DFT results

crystal  symmetry  system  theory  remark  result  measured
L12 Ni₃Pt  -  -  PBEsol  -  bulk modulus 236 GPa  -
Pb₂SO₅  C2/m, monoclinic  (001)-plane biaxial strain: +1%  PW91  -  energy relative to the unstrained cell 0.539 meV/atom; mean in-plane stress, positive in tension 0.731 GPa  -
Bi₃SbTe₆  -  sheet, in-plane ε_xx = ε_yy = +1.2%  PBEsol  -  mean distance to the nearest neighbour 3.048 Å; height between the outermost atoms 7.387 Å; shortest distance from Sb to its first shell of neighbours 2.950 Å; longest distance from Sb to its first shell of neighbours 3.198 Å  -
Ga₅AlP₆  C222, orthorhombic  (001)-plane biaxial strain: +1.2%  PBEsol  -  mean electron mass 0.31 electron masses  -
wurtzite CdTe  P6₃mc, hexagonal  uniaxial strain ε = -0.5% along [0001]  PBE  -  computed smallest direct gap 0.630 eV  CdTe (P63mc): band gap 1.47 eV (film, UV-Vis absorption)
Pb8SSe4Te3  Pm  -  r²SCAN+rVV10  -  mean electron mass 0.16 electron masses  -
B₅N₄P  R3m, rhombohedral  ε_biax = -4.5% in the (0001) plane, all other strains zero  GFN1-xTB (tight binding)  -  density of states within about 0.2 eV of the Fermi level 0.103 states/eV per atom; energy relative to the unstrained cell 75.08 meV/atom; mean in-plane stress, positive in tension -39.78 GPa  -
InGaSb₂  P3m1, trigonal  -  r²SCAN+rVV10  -  volume 31.7 Å³ per atom  -
As₂Se₃  -  sheet  MS2  -  ionization potential 5.55 eV  -
O3-NaCoO₂  R-3m, rhombohedral  -  PBE  doubtful  mean electronic relative permittivity 7.809; long-wavelength refractive index (mean over directions) 2.795  -
YbC₆  P6₃/mmc, hexagonal  (0001)-plane biaxial strain: -0.75%  PET-OMat-S (machine-learned potential)  -  lowest optical phonon at the zone centre (negative if imaginary) 43.38 cm⁻¹  -
B1 ScN  -  -  MACE-MPA-0 (machine-learned potential)  -  shear modulus (Hill average) 164.3 GPa; Young's modulus (Hill average) 383.8 GPa; elastic constant C11 387.7 GPa; elastic constant C12 94.81 GPa; elastic constant C44 177.5 GPa; Poisson's ratio (Hill average) 0.168  -